DFT results

| crystal | case | method | result | lab value |
|---|---|---|---|---|
| Se2Ti | two-dimensional crystal, biaxially strained in plane by +1% | r2SCAN meta-GGA | work function Φ 5.43 eV | - |
| gamma-CuTi | pressure: 16 GPa | r2SCAN meta-GGA | mean atomic volume 12.9 A^3/atom | CuTi (P4/nmm) at ambient pressure: volume = 14.22 Å³/atom (diffraction) |